Calculated properties

Ge2SbTeSe2 in Pm by rVV10 → enthalpy of formation -0.09 eV/atom
NbWS2Se2 in C2/m, sheet, 1-layer by r2SCAN+D3(BJ) → enthalpy of formation -0.87 eV/atom
Ge2S3Se in Cm by rVV10 → enthalpy of formation -0.32 eV/atom
HfTi3N4Se2 in Cm by r²SCAN → enthalpy of formation -1.58 eV/atom
Ti4AuN3 in P6_3/mmc by PET-OMat-S (machine-learned potential) → enthalpy of formation -1.47 eV/atom
SrScPt2Zn in I-4m2 by r²SCAN → enthalpy of formation -0.97 eV/atom
Ti3B4 in Immm by r2SCAN+rVV10 (remark: doubtful: it includes the strain energy of another functional's geometry) → enthalpy of formation -1.01 eV/atom
Sr5Se4Te in I4/m by LDA (remark: doubtful: it includes the strain energy of another functional's geometry) → enthalpy of formation -2.02 eV/atom
Ni2Ge3O8 in C2/m by r²SCAN → enthalpy of formation -1.56 eV/atom
1T-Ta2CS2 in P-3m1, sheet, 1 layer by TM (remark: doubtful: it includes the strain energy of another functional's geometry) → enthalpy of formation -1.03 eV/atom
TiAgAuGa in P4/nmm by TM (remark: doubtful: it includes the strain energy of another functional's geometry) → enthalpy of formation -0.15 eV/atom
ScAgZnAl in F-43m by optPBE-vdW (remark: doubtful: it includes the strain energy of another functional's geometry) → enthalpy of formation -0.33 eV/atom
Ga8N3P3Sb2 in Cm by PBEsol → enthalpy of formation -0.09 eV/atom
WMo3ReS10 in Cm, sheet, 1-layer by rVV10 → enthalpy of formation -0.74 eV/atom
Mg3YZn3 in P63/m by LDA (remark: doubtful: it includes the strain energy of another functional's geometry) → enthalpy of formation -0.16 eV/atom
RuCo2Ni2Al5 in Cm by r²SCAN → enthalpy of formation -0.65 eV/atom
RbCd4P2As in R-3m by SG4 → enthalpy of formation -0.15 eV/atom
Cr4AgZnTe2Se6 in R3m by r²SCAN → enthalpy of formation -0.66 eV/atom
Mn5Fe3Co4Sn2Si2 in I-42m by r²SCAN (remark: doubtful: it includes the strain energy of another functional's geometry) → enthalpy of formation -0.02 eV/atom
LaCoZn in P-62m by SevenNet-l3i5 (machine-learned potential) → enthalpy of formation -0.20 eV/atom
Mg2Zn2SiGeO8 in Cm by SevenNet-0+D3(BJ) (machine-learned potential) → enthalpy of formation -2.09 eV/atom
OsAl in Pm-3m by r²SCAN → enthalpy of formation -0.45 eV/atom [observed: formation enthalpy = -77 kJ/mol (powder, direct synthesis calorimetry)]
Bi3AsSe3 in P2_1/m by r²SCAN → enthalpy of formation -0.27 eV/atom
CoCu2Al8 in C2/m by r²SCAN → enthalpy of formation -0.15 eV/atom
Cd3Zn2SeTe4 in R3m by rev-vdW-DF2 (remark: doubtful: it includes the strain energy of another functional's geometry) → enthalpy of formation -0.42 eV/atom
In5P2As3 in C2 by r2SCAN+SOC (remark: doubtful: it includes the strain energy of another functional's geometry) → enthalpy of formation -0.39 eV/atom
Rb2LiAs in Cmcm by OFR2 (remark: doubtful: it includes the strain energy of another functional's geometry) → enthalpy of formation -0.49 eV/atom
Fe5Co2 in R-3m by MACE-MPA-0 (machine-learned potential) → enthalpy of formation -0.04 eV/atom
RbLi2YCl6 in R-3 by HSE06 → enthalpy of formation -2.23 eV/atom
Ba2Cd2Se3SO16 in P1 by r²SCAN → enthalpy of formation -1.58 eV/atom
Co3NiPt4Se16 in P1 by r2SCAN+rVV10 → enthalpy of formation -0.39 eV/atom
Pt2Ni3B2 in C2/m by HSE06 (remark: doubtful: it includes the strain energy of another functional's geometry) → enthalpy of formation -0.24 eV/atom